Within PBEsol, a F atom occupying an O lattice site (F_O) (5-fold site) in orthorhombic lanthanum titanium trioxide (No. 62) (4.17% F substitution) is found to have a density of states within about 0.4 eV of the Fermi energy of 0.486 states/eV per atom.

monoclinic MgMoSe4 (magnesium molybdenum selenide) (No. 13) was studied in HSE06, where its density of states within about 0.4 eV of the Fermi energy equals 0.202 states/eV per atom.

Within rMS-RPBEl, a Co atom occupying a Ni lattice site (Co_Ni) in orthorhombic MgNiSi (magnesium nickel silicide) (No. 62) (1 in every 8 substituted) is found to have a density of states within about 0.4 eV of the Fermi energy of 0.356 states/eV per atom.

Within BLYP, triclinic intermetallic AuAg4Sn (No. 2) is found to have a density of states within about 0.4 eV of the Fermi energy of 0.282 states/eV per atom.

A P atom occupying a Si lattice site (P_Si) (next to 1 Si and 3 Sn) in rhombohedral ordered Si0.5Ge0.25Sn0.25 (No. 166) (1 in every 16 substituted) was studied in HSEsol, where its density of states within about 0.4 eV of the Fermi energy equals 0.156 states/eV per atom.

A neutral Au vacancy (V_Au) (next to 2 Au, 4 Mg and 6 Pd) in monoclinic intermetallic Mg2Pd5Au5 (No. 12) (calculated in a cell of 36 atoms) was studied in TASK, where its density of states within about 0.4 eV of the Fermi energy equals 0.330 states/eV per atom.

cubic intermetallic Fe12Co3Ni (No. 221) was studied in PBEsol, where its density of states within about 0.4 eV of the Fermi energy equals 0.830 states/eV per atom, its spin polarisation in the vicinity of the Fermi level equals -14.99 %, its largest single-site spin moment (m_max) equals 2.559 μB, its E_MAE (easy axis > 0) equals 0.000 meV atom⁻¹, its volumetric magnetocrystalline anisotropy K_mc (positive for easy axis, negative for easy plane) equals 0.000 MJ/m³ and its orbital moment of the most magnetic element equals 0.046 μB.

A Zn substitutional (Zn_Mn) in cubic Mn (elemental manganese) (No. 225) (1 in every 27 substituted) was studied in HSE03, where its density of states within about 0.4 eV of the Fermi energy equals 0.723 states/eV per atom.

Within r2SCAN, neutral Ni on the Cu site (Ni_Cu) in hexagonal intermetallic Ni7Cu2 (No. 189) (calculated in a cell of 27 atoms) is found to have a density of states within about 0.4 eV of the Fermi energy of 1.102 states/eV per atom, a spin polarisation in the vicinity of the Fermi level of -71.34 %, a net spin magnetic moment per cell of 14.78 μB and a largest single-site spin moment (m_max) of 0.796 μB.

A Ca atom occupying a Sr lattice site (Ca_Sr) (next to 10 Ag and 8 Zn) in orthorhombic intermetallic Sr2Ag5Zn5 (No. 47) (1 in every 4 substituted) was studied in PBEsol, where its density of states within about 0.4 eV of the Fermi energy equals 0.436 states/eV per atom.

hexagonal intermetallic Sc3Ir2In3 (No. 189) was studied in AM05, where its density of states within about 0.4 eV of the Fermi energy equals 0.610 states/eV per atom.

A neutral Fe vacancy (V_Fe) (site 1 of 6) in orthorhombic Fe14GaGe (iron gallium germanide) (No. 65) (calculated in a cell of 32 atoms) was studied in r2SCAN+rVV10, where its density of states within about 0.4 eV of the Fermi energy equals 0.597 states/eV per atom, its spin polarisation in the vicinity of the Fermi level equals -41.44 %, its net spin magnetic moment per cell equals 70.67 μB and its largest single-site spin moment (m_max) equals 2.948 μB.

Within rev-vdW-DF2, monoclinic NbW4S10 (niobium tungsten sulfide) (No. 8) is found to have a density of states within about 0.4 eV of the Fermi energy of 0.241 states/eV per atom.

infinite-layer barium cuprate was studied in MN15-L, where its density of states within about 0.4 eV of the Fermi energy equals 0.180 states/eV per atom.

A neutral Si-on-Ru antisite in MgRuSi4 (Fmmm) (24-atom cell) was studied in r2SCAN+rVV10, where its density of states within about 0.4 eV of the Fermi energy equals 0.315 states/eV per atom.

Within r2SCAN, BaSr3Zn2 (P4mm) is found to have a density of states within about 0.4 eV of the Fermi energy of 0.871 states/eV per atom.

monoclinic ZrSn3Se8 (zirconium tin selenide) (No. 10) was studied in LDA, where its density of states within about 0.4 eV of the Fermi energy equals 0.301 states/eV per atom.

A neutral Pd vacancy (V_Pd) in hexagonal intermetallic Pd2Ag7 (No. 189) (calculated in a cell of 27 atoms) was studied in HSE06, where its density of states within about 0.4 eV of the Fermi energy equals 0.229 states/eV per atom.

Within PBEsol, tetragonal Ba2LaCo2TaO8 (No. 123) is found to have a density of states within about 0.4 eV of the Fermi energy of 0.431 states/eV per atom, a spin polarisation in the vicinity of the Fermi level of -74.73 % and a largest single-site spin moment (m_max) of 2.040 μB.

Within PBEsol, a neutral F interstitial in NbMoSeTe3 (P3m1) (24-atom cell) is found to have a density of states within about 0.4 eV of the Fermi energy of 0.523 states/eV per atom, a net spin magnetic moment per cell of 0.000 μB and a largest single-site spin moment (m_max) of 0.000 μB.

monoclinic WB (tungsten monoboride) (No. 15) was studied in r2SCAN+SOC, where its density of states within about 0.4 eV of the Fermi energy equals 0.354 states/eV per atom.

Within LDA, tetragonal Co2B (dicobalt boride) (No. 140) is found to have a density of states within about 0.4 eV of the Fermi energy of 1.114 states/eV per atom, a spin polarisation in the vicinity of the Fermi level of -40.44 % and a largest single-site spin moment (m_max) of 0.786 μB. Experiment gives Co2B (I4/mcm) an ordered moment of 0.76 μB (tetragonal I4/mcm, for Co, magnetization).

Within HSE06, cubic intermetallic SrPdAg4 (No. 216) (remark: doubtful: the average over energy may be far from the value at the Fermi level itself, and can even change the other way) is found to have a density of states within about 0.4 eV of the Fermi energy of 0.251 states/eV per atom.

A W atom occupying a Mo lattice site (W_Mo) (8-fold site) in tetragonal intermetallic TaMo4 (No. 139) (1 in every 20 substituted) was studied in LDA, where its density of states within about 0.4 eV of the Fermi energy equals 0.501 states/eV per atom.

Within PBEsol, a Sn atom occupying an In lattice site (Sn_In) (10-fold site) in monoclinic Au6AgIn2Sb (gold silver indium antimonide) (No. 8) (1 in every 6 substituted) is found to have a density of states within about 0.4 eV of the Fermi energy of 0.299 states/eV per atom.

monoclinic PtNi3Ge4 (platinum nickel germanide) (No. 6) was studied in MS0, where its density of states within about 0.4 eV of the Fermi energy equals 0.317 states/eV per atom.

Within HSE06, a Sn atom occupying a Sb lattice site (Sn_Sb) (site 1 of 3) in tetragonal Ba2AgZn3Sb4 (barium silver zinc antimonide) (No. 115) (25% Sn substitution) is found to have a density of states within about 0.4 eV of the Fermi energy of 0.187 states/eV per atom.

Pb substituting for Al in Cu4Al (P213) (1 in 8) was studied in r2SCAN+SOC, where its density of states within about 0.4 eV of the Fermi energy equals 0.236 states/eV per atom.

Within GFN1-xTB (tight binding), the neutral Pd self-interstitial (Pd_i) in monoclinic Ti4PdS8 (titanium palladium sulfide) (No. 12) (calculated in a cell of 26 atoms) is found to have a density of states within about 0.4 eV of the Fermi energy of 1.862 states/eV per atom.

Within PBEsol, a neutral Ru vacancy in RuCu3Zn4 (P4/mmm) (32-atom cell) is found to have a density of states within about 0.4 eV of the Fermi energy of 0.372 states/eV per atom.

A neutral N vacancy (next to 1 Hf and 5 Ti) in HfTi5N4 (P-1) (30-atom cell) was studied in r2SCAN+SOC, where its density of states within about 0.4 eV of the Fermi energy equals 0.584 states/eV per atom.

A Cl atom occupying a S lattice site (Cl_S) (site 1 of 3) in trigonal NbW3S3Se5 (No. 156) (1 in every 9 substituted) was studied in optB88-vdW, where its density of states within about 0.4 eV of the Fermi energy equals 0.311 states/eV per atom.